AlB2-type manganese diboride; rVV10; density of electronic states g(E) within roughly 0.4 eV on either side of the Fermi level: 0.280 states/eV per atom; maximum site-projected spin moment: 2.332 Bohr magnetons [lab value: ordered moment 2.6 μB (powder, for Mn, neutron diffraction)]
Ta3Sn in Pm-3n, W substituting for Sn, 1 in 8; DFT-PBEsol; energy of substitution: -0.18 eV